DFT results

[HSE06+D3(BJ)] CH8N4O4Te in P-1: calculated min. direct gap = 4.580 eV, directionally averaged hole effective mass (harmonic mean) = 2.493 mₑ
[PET-MAD-S 1.6 (machine-learned potential)] Hg4Zn2SeTe5 in Cm: E_form = -0.3 eV/atom
[TM] BaCrS2 in P4/nmm, +1.5% biaxial strain in the (001) plane: DOS within ~0.2 eV of E_F = 0.162 states/eV per atom, electron spin polarization in an energy window around E_F = 84.01 %, largest local spin magnetic moment μ_spin = 3.530 μB, energy difference ΔE with respect to the unstrained lattice = 4.982 meV atom⁻¹, avg. in-plane stress (+ = tension) = 2.236 GPa
[DFT (r2SCAN)] Hf2TlN in R3m: volume = 17 Å³ per atom
[PET-MAD-S 1.6 (machine-learned potential)] SrMgAg5 in I-4m2, +0.5% biaxial strain in the (001) plane: energy difference ΔE with respect to the unstrained lattice = 0.419 meV atom⁻¹, avg. in-plane stress (+ = tension) = 0.644 GPa
[DFT (r2SCAN)] KB2SbO6 in R-3: isotropic shear modulus μ (Hill approximation) = 39.55 GPa, isotropic Young's modulus in the Voigt–Reuss–Hill (VRH) scheme = 99.01 GPa, elastic modulus C11 = 205.1 GPa, elastic modulus C12 = 36.77 GPa, elastic modulus C13 = 39.59 GPa
[DFT (r2SCAN)] Nd2CuO4 in I4/mmm, at 3 GPa: total magnetic moment per atom = 0.8 μ_B/atom
[DFT-PBEsol] MnCoNi2 in Pmmm, +0.75% biaxial strain in the (001) plane: calculated electronic band gap = 0.0 eV
[PBE+U] GdFe4Al8 in I4/mmm: calculated gap between occupied and unoccupied bands at the sampled k-points (may overestimate the band gap, reported as 0 below 0.1 eV) = 0.00 eV
[optB88-vdW] Hf4N5 in C2/m (remark: doubtful: it includes the strain energy of another functional's geometry): E_form = -2.1 eV/atom
[DFT (r2SCAN)] delta-VPO5, +2% uniaxial strain along [001], other dimensions held: average nearest-neighbour interatomic distance = 1.540 Å, minimum first-shell distance around V = 1.560 Å, largest V–ligand distance in the first coordination shell = 1.560 Å
[BEEF-vdW] Heusler FeCo2Ga, at 1.5 GPa: calculated electronic band gap = 0.0 eV; vs lab value: FeCo2Ga (Fm-3m) at ambient pressure: band gap 0 eV (metallic, no gap)
[vdW-DF-C09] IBrCl2 in P-1: directionally averaged hole effective mass (harmonic mean) = 2.266 mₑ, isotropic shear modulus μ (Hill approximation) = 8.31 GPa, isotropic Young's modulus in the Voigt–Reuss–Hill (VRH) scheme = 21.59 GPa, Poisson's ratio (Voigt–Reuss–Hill average) = 0.299
[DFT-PBEsol] La3CoInS7 in P63, spins ferromagnetic: largest local spin magnetic moment μ_spin = 0.791 μB
[DFT-PBEsol] CdZrSi2O7 in C2, -3% uniaxial strain along [100]: calculated min. direct gap = 3.792 eV
[DFT-PBEsol] AgSbSe in Pnma, -0.8% uniaxial strain along [001]: energy difference ΔE with respect to the unstrained lattice = 0.142 meV atom⁻¹, tension-positive uniaxial stress = -0.191 GPa